[HSE03] XeF2 in No. 139: calculated band gap = 4.1 eV
[DFT-PBEsol] ordered Hf2.5Zr1.5PtCu in No. 8, under 6 GPa pressure: calculated band gap = 0.0 eV
[revTPSS] β-Li3TaO4, under 2.5 GPa pressure: calculated band gap = 4.6 eV [experiment: Li3TaO4 (C2/c) at ambient pressure: smallest direct gap = 4.85 eV (diffuse reflectance)]
[DFT-PBEsol] Au2NiSn in No. 160: calculated band gap = 0.0 eV
[PBEsol0] BaPbZr2O6 in No. 38: calculated band gap = 5.4 eV
[hybrid DFT (HSE06)] KLiCrO4 in No. 82: calculated band gap = 4.6 eV
[DFT-PBEsol] Ni3Au4 in No. 139, opposite spins on successive (100) layers: calculated band gap = 0.0 eV
[DFT (r2SCAN)] Mg2Mn3S2Te3 in No. 160: calculated band gap = 0.7 eV